Simulation summary

r²SCAN+rVV10 gives Tl4SnTeBr4 (space group R3m) a theoretical smallest direct gap of 1.12 eV.
r²SCAN+rVV10 predicts that Cs2AgCl4 (space group I4/mmm) has a formation energy per atom of -1.66 eV/atom.
r²SCAN, of the electrons alone gives BaCl2 (space group P-62m) a linear birefringence of 0.021 and an optical index n of 1.767. Measurements on BaCl2 (monoclinic) find a refractive index of 1.7361 (single value).
r²SCAN gives SrPdP (space group P213) a spin polarization P of the electric current (P < 0 for minority spin) of 0.0 %.
r²SCAN gives Ca2MgCd2 (space group I4/mmm) a net magnetization of 0.00 μB/atom.
GGA-PBEsol predicts that AcOBr (space group P4/nmm) has an atomic volume of 22.5 Å³/atom. As measured, it has a volume of 22.62 Å³/atom (diffraction).
r²SCAN gives Au2Be3 (space group I4/mmm) a net magnetization of 0.00 μB/atom.
r²SCAN+rVV10 predicts that NbO2F (space group Pma2) has a formation energy per atom of -3.08 eV/atom.